DFT results

PBE gives Si7C3Ge4 [R3m] ((0001)-plane biaxial strain: -1%) a near-Fermi-level density of states (DOS, window half-width ≈ 0.4 eV) of 0.150 states/eV per atom and a mean in-plane stress σ_∥ (positive = tensile) of -1.244 GPa. r2SCAN+D4 gives Bi3SbTe6 [R3m] a calculated band gap of 0.4 eV. Experiment gives unstrained Ge (4-layer polytype, P63/mmc) a highest zone-centre phonon of 299 cm⁻¹ (powder, Raman). PBE predicts that hexagonal-diamond germanium [P6_3/mmc] (under uniaxial strain of -0.75% in the [11-20] direction) (remark: without LO-TO splitting) has a top zone-centre optical mode of 285 1/cm. PBEsol predicts that YAl3N4 [Pm-3m] has a mass density of 4.552 g/cm³, a mean nearest-neighbour distance of 2.176 Å, a cell length a of 4.351 Å and an average Y-site bond length (6 nearest neighbors) of 2.176 Å. WC gives Co7Si4 [P-6m2] (ferromagnetic) (remark: doubtful: it includes the strain energy of another functional's geometry) a ΔH_f of -0.4 eV per atom. PBEsol predicts that In4PAs2Sb [Amm2] ([001]–[100] shear strain: +4.5%) has a mean nearest-neighbour distance of 2.613 Å, a d_min(As–first shell) of 2.612 Å and a longest As–X distance (X = first-shell neighbor) of 2.691 Å. SevenNet-0 (machine-learned potential) gives ThRh3 [Pm-3m] (remark: without LO-TO splitting) a top zone-centre optical mode of 165 1/cm. PBE gives Pb2TiSnO6 [R3m] a ΔH_f of -1.8 eV per atom. In experiments on ZrO2 (tetragonal, P42/nmc), the smallest direct gap is 5.87 eV (film, nanostructure, 5 nm layers in Al2O3 nanolaminate, Al2O3 absorption subtracted, optical transmission and reflection). HSE06@PBE gives t-zirconium(IV) oxide (under uniaxial strain of +1% in the [100] direction) a calculated smallest direct gap of 6.144 eV. LDA predicts that MgHgZnTe3 [P3m1] (-3% biaxial strain in the (0001) plane) has an average volume per atom of 29 Å3/atom. Experimentally, LiBO2 (P21/c) has a volume of 9.26 Å³/atom (diffraction). PET-OMAD-S (machine-learned potential) predicts that α-lithium metaborate has an average volume per atom of 9 Å3/atom. As measured, Li2O (Fm-3m) has a volume of 8.18 Å³/atom (diffraction). PET-OMat-S (machine-learned potential) predicts that Li2O (dilithium oxide) [Pn-3m] has an average volume per atom of 12 Å3/atom.